DFT results

Hf3NbO8 (space group P2/m) by PET-OMat-S (machine-learned potential) → average volume per atom 12.6 Å3/atom
Ba2S6TiV (space group P-3m1), -2% biaxial strain parallel to (0001) by SevenNet-0 (machine-learned potential) → average volume per atom 22.4 Å3/atom
ordered Hf0.25Ti0.75Si0.5Ge0.5 (space group Pm) by MACE-MPA-0 (machine-learned potential) → average volume per atom 16.0 Å3/atom
β-Sn (space group I41/amd), -3% biaxial strain parallel to (001) by GGA-PBEsol → average volume per atom 25.6 Å3/atom; vs experiment: unstrained Sn (I41/amd): volume 27.06 Å³/atom (298 K, diffraction)
ordered Cd0.5Zn0.5Se0.5Te0.5 (space group Pmm2), +2% biaxial strain parallel to (001) by LDA → average volume per atom 27.1 Å3/atom
Hf2GeSiO8 (space group I-4), +3% uniaxial strain along [100] by MACE-MPA-0 (machine-learned potential) → average volume per atom 10.4 Å3/atom
C3Hf2Pb3Sn2 (space group R3m) by PET-OMAD-S (machine-learned potential) → average volume per atom 20.8 Å3/atom
CCl12Sc7 (space group R-3), at a pressure of 8 GPa by LDA → average volume per atom 17.4 Å3/atom
C4GePb5 (space group R3m) by rev-vdW-DF2 → average volume per atom 21.4 Å3/atom
Ag2CoCu (space group P-6m2) by GGA-PBE → average volume per atom 14.8 Å3/atom
Ge4NiPd2Ru (space group Pm) by GGA-PBE → average volume per atom 15.7 Å3/atom
HfNb2O9Pb3 (space group Cmmm) by r²SCAN → average volume per atom 13.6 Å3/atom